Computed values

1. Zn2Mn3O5 (space group I4/mmm): MACE-MPA-0 (machine-learned potential) mean atomic volume 11 Å3/atom
2. AgAuAl (space group R3m): PBEsol D(E) averaged from about 0.2 eV below to about 0.2 eV above EF 0.273 states/eV per atom, Fermi velocity averaged over the Fermi surface 9.838 10⁵ m/s
3. trigonal potassium hexafluororhodate(IV) (space group P-3m1): PBEsol (remark: without LO-TO splitting) maximum zone-center phonon frequency (no LO-TO splitting) 577 cm-1
4. monoclinic NbTi3Si2Ge2 (space group Pm): r2SCAN+D3(BJ) DOS at the Fermi level 0.582 states/eV per atom
5. monoclinic W3MoS4Te4 (space group Pm), uniaxial strain ε = +2% along [010]: LDA mean atomic volume 21 Å3/atom
6. tetragonal TiSiGeNbO8 (space group I-4m2): MACE-MPA-0 (machine-learned potential) (remark: without LO-TO splitting) maximum zone-center phonon frequency (no LO-TO splitting) 918 cm-1
7. ferrite (elemental iron): AM05 mean atomic volume 11 Å3/atom [experiment: volume 11.76 Å³/atom (298 K, diffraction)]
8. K2SrH2Br2 (space group P4/mmm): PBE+D3(BJ) electron band mass 0.75 m_0
9. marcasite-type RuAs2 (space group Pnnm), +0.8% biaxial strain in the (001) plane: PBEsol strain energy 2.644 meV per atom, avg. in-plane stress (+ = tension) 3.373 GPa
10. orthorhombic Zn2Cd4SeTe5 (space group Pmm2), (010) biaxial strain, ε = +1.6%: PBE0@PBE calculated E_gap 1.9 eV
11. Ga4TeSe3 (space group P-3m1), P-3m1 order with 0% unlike pairs: HSE06 (remark: doubtful: it includes the strain energy of another functional's geometry) energy relative to the P-3m1 ordering with 17% unlike pairs -0.205 meV per atom
12. SnGeSe4 (space group I-4): PBE calculated E_gap 1.4 eV
13. monoclinic TeSe5 (space group C2): PBE+D3(BJ) (remark: doubtful: it relaxed to a cell whose proportions differ from the given one's by over 8%) mean atomic volume 25 Å3/atom
14. hexagonal dicesium selenide (space group P6_3/mmc), with the lattice vectors of Cs2S: PBE mean nearest-neighbour distance 3.564 Å, average nearest-neighbor distance at the 3-coordinate Se site 3.378 Å
15. CsCl-type PdMg: PBEsol crystallographic density Dx 6.979 g/cm^3, mean nearest-neighbour distance 2.723 Å, lattice constant a 3.145 Å, average nearest-neighbor distance at the 8-coordinate Mg site 2.723 Å [experiment: a = 3.12 Å (B2)]
16. ZrSi3O8 (space group C2): mBJ calculated Eg^dir 6.844 eV
17. tetragonal BaIn4Si3 (space group P4/mmm), uniaxial strain ε = +0.8% along [100]: PBE lattice parameter c 9.289 Å, crystallographic density Dx 5.346 g/cm^3, mean nearest-neighbour distance 2.872 Å, smallest first-neighbour distance of barium 3.576 Å, d_max from Ba to its first coordination shell 3.800 Å, average strain perpendicular to the loading direction -0.339 %
18. ideal β-cristobalite GeO2 (space group Fd-3m): r2SCAN+D3(BJ) (remark: doubtful) harmonic mean of the directional hole effective masses 1.902 m_0
19. Li4Cl3Br (space group C2/m): PBE electron band mass 0.45 m_0
20. Zn2SSe (space group P3m1): PBEsol mean atomic volume 21 Å3/atom
21. trigonal Nb2W2S7Se (space group P3m1), uniaxial strain ε = -1.5% along [1-100]: PBE+D3(BJ) average strain perpendicular to the loading direction 0.297 %
22. rhombohedral CdZnSn2O6 (space group R3), R3 configuration, 77% heteroatomic pairs: MACE-MPA-0+D3(BJ) (machine-learned potential) formation energy -1.7 eV atom⁻¹
23. ferroelectric sodium nitrite, shear strain of +3% between the [001] and [100] directions: PET-MAD-S 1.6 (machine-learned potential) (remark: without LO-TO splitting) maximum zone-center phonon frequency (no LO-TO splitting) 1329 cm-1 [experiment: unstrained NaNO2 (Imm2): highest zone-centre phonon 1327 cm⁻¹ (powder, Raman)]
24. tetragonal CaNi2Si2 (space group I4/mmm): vdW-DF-cx D(E) averaged from about 0.2 eV below to about 0.2 eV above EF 0.579 states/eV per atom